Simulation summary

CdPbSeTe (space group No. 160), at p = 1.5 GPa; DFT-HSE06; theoretical smallest direct gap 1.280 eV
ordered Hf0.75Zr0.25S1.5Se0.5 (space group No. 6), (001) in-plane biaxial strain of +4.5%; DFT (LDA); theoretical smallest direct gap 0.520 eV
GeN4Si2 (space group No. 6), uniaxial strain ∥ [010]: +1.5%; PBE+D3; theoretical smallest direct gap 3.780 eV
Y2O3 (yttrium sesquioxide) (space group No. 167), cell parameters taken from In2O3; HSE06@PBE; theoretical smallest direct gap 6.766 eV [observed: unstrained Y2O3 (cubic bixbyite, Ia-3): optical gap = 5.71 eV (powder, diffuse reflectance)]